BaIn2As2 [P63/mmc]
functional: HSE06
calculated band gap: 0.08 eV

chalcopyrite zinc silicon diphosphide
functional: HSE06+D3
calculated band gap: 1.92 eV
observed: band gap = 2.1 eV (chalcopyrite)

NaGe$_2$N$_3$ [No. 8]
functional: HSE06
calculated band gap: 3.67 eV

MoBS$_3$ [No. 164]
functional: DD-r²SCANH with spin-orbit coupling
calculated band gap: 1.84 eV

Ba$_2$SiSe$_4$ [No. 11]
functional: r²SCAN+rVV10
calculated band gap: 2.77 eV

beta-BaZn2As2 [I4/mmm]
functional: r²SCAN+rVV10
calculated band gap: 0.00 eV
observed: band gap = 0.23 eV (tetragonal ThCr2Si2-type (beta), ceramic, four-probe dc conductivity)

ZrOF [No. 14]
functional: r²SCAN+D4
calculated band gap: 0.25 eV

Cs$_3$InV$_2$O$_8$ [No. 164]
functional: HSE06
calculated band gap: 5.06 eV

Y$_4$Ge$_3$SiO$_{14}$ [No. 166]
functional: HSE06
calculated band gap: 5.39 eV

NaCeNTe [P4/nmm]
functional: r²SCAN+rVV10
calculated band gap: 0.82 eV

Ca$_3$Be$_4$Zn$_2$As$_6$ [No. 164]
functional: DD-r²SCANH with spin-orbit coupling
calculated band gap: 1.20 eV

GaAlPSe [R-3m]
functional: HSE06
calculated band gap: 1.63 eV